We ran r2SCAN meta-GGA on Si2Se (No. 63) and found that its mean atomic volume is 23.6 Å³/atom. When Al2Ir3Ti (No. 164) is calculated with r2SCAN meta-GGA, the mean atomic volume is 14.0 Å³/atom. When TaTmSi (No. 129) is calculated with r2SCAN meta-GGA, the mean atomic volume is 20.0 Å³/atom. We ran HSEsol on beryllium telluride (No. 216) and found that its mean atomic volume is 21.9 Å³/atom. When InSbSe3 (No. 11) is calculated with r2SCAN+rVV10, the mean atomic volume is 26.9 Å³/atom. We ran r2SCAN meta-GGA on K2NaAlAs2 (Ibam) and found that its mean atomic volume is 27.1 Å³/atom. We ran r2SCANh on monoclinic AlGaO3 and found that its mean atomic volume is 9.8 Å³/atom. When lead metagermanate (No. 148) is calculated with r2SCAN meta-GGA, the mean atomic volume is 17.1 Å³/atom. Experiment gives it a volume of 17.08 Å³/atom (293 K, diffraction).